| Compound | Symmetry | System | Theory | Remark | Result | expt. |
|---|---|---|---|---|---|---|
| Ca4Ag2Ga | R-3m | - | MACE-MPA-0 (machine-learned potential) | - | frequency of the lowest Γ-point optical mode (negative values denote imaginary frequencies) 56.75 1/cm | - |
| BaZrO3 | I4/mcm | - | rigid-ion Morse (force field) | doubtful | average volume per atom 14.8 Å3/atom | BaZrO3 (Pm-3m): volume = 14.73 Å³/atom (diffraction) |
| Hf2ZrNi | P4/mmm | (110) facet, 4.5 Å thick film | PET-OMat-S (machine-learned potential) | - | surface energy 1.39 J/m2 | - |
| MnSe | P6_3/mmc | (11-20) facet, 3.8 Å thick film | HSE06 | not the ground state | net magnetization 2.50 μB per atom | - |
| Pt4Cu5Al | P-1 | Li-for-Cu substitution (Li(Cu)) (next to 2 Al, 6 Cu and 4 Pt), 1/15 substitution | HSE06 | - | DOS within ~0.4 eV of EF 0.225 states/eV per atom | - |
| BaPdSn3 | I4mm | (100) facet, 4.9 Å thick film | vdW-DF-cx | doubtful: it includes the strain energy of another functional's geometry | surface energy 0.84 J/m2 | - |
| MgC2 | P4_2/mnm | Ti-for-Mg substitution (Ti(Mg)), 1/16 substitution | r²SCAN | - | substitutional energy 0.08 eV | - |
| beta-BeO | - | As-for-Be substitution (As(Be)), 1/16 substitution | HSE06 | - | lattice parameter along the a axis 4.738 angstrom; lattice parameter c 2.708 angstrom; avg. dopant–NN distance (4 neighbors) 2.096 angstrom; relative change in mean atomic volume 7.106 % | - |
| Rb2KVOF5 | I4mm | Ba-for-Rb substitution (Ba(Rb)), 1/6 substitution | PBEsol | - | net μ_spin per cell 4 μB; max. atomic spin moment ms 1.374 μB | - |
| ordered Cd0.8Hg0.2Se0.2Te0.8 | Cm | (010) facet, 4.5 Å thick film | TM | doubtful: it includes the strain energy of another functional's geometry | surface energy 0.24 J/m2 | - |
| α-PbO2 | Pbcn | Fe-for-Pb substitution (Fe(Pb)), dopant: Fe, 12.5% | r²SCAN | doubtful: the moment doesn't fit the electron count, so bands are partly filled on this k-mesh | net μ_spin per cell 3.408 μB; max. atomic spin moment ms 2.675 μB | - |
| Mg2HfTiO6 | R3 | - | PBEsol | doubtful | electron effective mass m* 4.29 m_e | - |
| Co2Al3Si | Fd-3m | neutral Al-on-Si antisite, 24-atom cell, from the pure elements | HSE06 | doubtful: it includes the strain energy of another functional's geometry | ΔEf 0.06 eV | - |
| ScCoBN | P4/nmm | Bi-for-Sc substitution (Bi(Sc)), 1/8 substitution | r2SCAN+SOC | - | substitutional energy 7.37 eV | - |
| SrCu2Si2 | I4/mmm | Li-for-Cu substitution (Li(Cu)), 1/10 substitution | r2SCAN+D3(BJ)-ATM+SOC | - | substitutional energy 0.03 eV | - |
| AgCd2AlTe4 | I-42m | - | mTASK | - | calculated band gap 2.29 eV | - |